Calculated properties

At the r²SCAN level, Ta3Mn2GaN [Fd-3m, no. 227] shows a net magnetic moment μ of 0.00 μB per atom.
At the r²SCAN level, LaTiAg6 [Pmm2, no. 25] shows a formation energy per atom of -0.12 eV per atom.
According to r²SCAN+rVV10, IrN2O7 [P1] has a net magnetic moment μ of 0.00 μB per atom.
At the LAK level, Rb4Al4Si19 [R3c, no. 161] shows a net magnetic moment μ of 0.00 μB per atom.
According to r²SCAN, ferroelectric LiTaO3 [R3c, no. 161] has a computed band gap Eg of 4.36 eV. When LiTaO3 (R3c) is measured, the band gap is 4.71 eV (UV absorption edge).
According to r²SCAN+rVV10, LiPb3MnTa4S9 [R3m, no. 160] has a mean atomic volume of 20.0 Å^3/atom.
According to r²SCAN, a (231)-oriented surface of WTc4 [I4/m, no. 87] has a surface energy of 2.76 J/m2.
According to r²SCAN+U, a (10-2)-oriented surface of MnFeF5 [C2/c, no. 15] has a surface energy of 0.45 J/m2.